Simulation summary

At the LDA level, TaSbBr (P3m1) shows an average electron speed at the Fermi level of 4.971 10⁵ m/s. At the GGA-PBE level, CaO shows a bulk modulus B0 of 106 GPa. Measurements on it find a bulk modulus of 111 GPa (halite, static compression). At the LDA level, Ta2Nb2AsBi3 (C2) (+2% biaxial strain in the (001) plane, other dimensions held) (remark: doubtful) shows an E_strain of 16.55 meV per atom. At the GGA-PBEsol level, SnGe4SiN8 (Pm, #6) (remark: doubtful) shows a ΔHf of -0.26 eV/atom. According to r²SCAN, LiMgF3 (Pm-3m) has a ΔHf of -3.01 eV/atom. At the PET-OMAD-S (machine-learned potential) level, GeTe (P63/mmc) shows a Hill shear modulus of 27.00 GPa, an isotropic Young's modulus in the Voigt–Reuss–Hill (VRH) scheme of 68.42 GPa, a total energy with respect to the R3m structure of 67.28 meV per atom, a ν_VRH of 0.267, a speed of sound (longitudinal, polycrystalline) of 3.655 km/s and a vt (polycrystal) of 2.061 km/s. Experiment gives GeTe (R3m) a shear modulus of 23.4 GPa (ultrasonic pulse-echo time of flight), a Young's modulus of 50.9 GPa (resonant ultrasound spectroscopy at room temperature), a Poisson's ratio of 0.27 (resonant ultrasound spectroscopy at room temperature) and a longitudinal speed of sound of 2.98 km/s (polycrystal, 300 K, resonant ultrasound). Experiment gives GeTe (rhombohedral, R3m) a transverse speed of sound of 1.959 km/s (ceramic, 300 K, ultrasonic flaw detector). At the GGA-PBE level, InScN2 (C2/m, #12) shows an average volume per atom of 12.4 Å³ per atom. At the GGA-PBE level, Ni3Cu3Sn2 (Pm, #6) (under uniaxial strain of -1% in the [001] direction) shows an average volume per atom of 13.7 Å³ per atom. At the Stillinger-Weber (force field) level, Cd2ZnSe3 (P3m1) shows an average volume per atom of 25.9 Å³ per atom. According to GGA-PBEsol, Pt3NiGe2Si2 (Pm, #6) (-4.5% (001) biaxial strain, out-of-plane dimension fixed) has a mean nearest-neighbour (NN) spacing of 2.359 Å, a minimum distance from Pt to its nearest neighbors of 2.363 Å and a maximum first-shell bond length around platinum of 2.884 Å. At the GGA-PBEsol level, HfTiO4 (I-4m2, #119) ([110]–[001] shear strain: +0.75%) (remark: doubtful: the cells may differ in a second way, such as a distortion that only some of them made, so their differences needn't come from the stated change) shows an electron effective mass of 0.96 m_e. According to GGA-PBE, Ni3Au3Sn2 (Pm, #6) (at the lattice parameters of Ni3Cu3Sn2) has a mean nearest-neighbour (NN) spacing of 2.611 Å and an average distance from the Au site to its 12 nearest neighbors of 2.699 Å. At the GGA-PBEsol level, GeSi5 (C2/m) (+2% uniaxial strain along [010], other dimensions held) shows a theoretical band-gap energy of 0.34 eV. According to GGA-PBE, Cd2AsCl (P3m1) has an a-axis lattice constant of 4.495 Å, a c of 7.073 Å, a mass per unit volume of 4.498 g/cm³ and a mean nearest-neighbour (NN) spacing of 2.641 Å. At the LDA level, FeCoNi (Imm2, #44) shows a mean density of states in a window of roughly ±0.2 eV centred on EF of 1.203 states/eV per atom, an average electron speed at the Fermi level of 2.358 10⁵ m/s, a spin polarization around the Fermi energy of -68.96 % and a maximum site-projected spin moment of 2.506 μB. According to CHGNet 0.3.0 (machine-learned potential), a 2D sheet of WTe2 (uniaxial strain of +0.8% in the sheet plane, transverse to the shortest primitive vector) has a lowest zone-centre optic mode frequency (negative when imaginary) of 85.11 cm-1. At the GGA-PBE level, PtNi3Si4 (Pmc21, #26) shows a maximum first-shell bond length around platinum of 2.791 Å. According to GFN1-xTB (tight binding), wurtzite InAs (+1% (11-20) biaxial strain, out-of-plane dimension fixed) has an E_strain of 2.058 meV per atom and a ⟨σ∥⟩ (tension positive) of 1.143 GPa. At the PET-OMat-S (machine-learned potential) level, Li6CTe (P-6m2, #187) shows a lowest zone-centre optic mode frequency (negative when imaginary) of -95.29 cm-1. At the revPBE+D3 level, MgZnO2 (Pmn21, #31) (under uniaxial strain of -3% in the [010] direction) shows an average volume per atom of 12.3 Å³ per atom. At the r²SCAN level, GaZn (P4/mmm, #123) shows a ΔHf of 0.12 eV/atom. At the GGA-PBE level, Mg2ZrGeO6 (R3, #146) shows an elastic stiffness constant C33 of 231.6 GPa, an elastic stiffness constant C44 of 72.88 GPa, a ν_VRH of 0.285, a speed of sound (longitudinal, polycrystalline) of 7.261 km/s, a vt (polycrystal) of 3.982 km/s and a θD^el of 597.0 K. At the PET-OMat-S (machine-learned potential) level, TlGaBi2 (P4/mmm, #123) (under uniaxial strain of +1.6% in the [100] direction) shows an average volume per atom of 29.7 Å³ per atom. According to GGA-PBEsol, PbGe4Se5 (I4/mmm, #139) has a ΔHf of -0.26 eV/atom.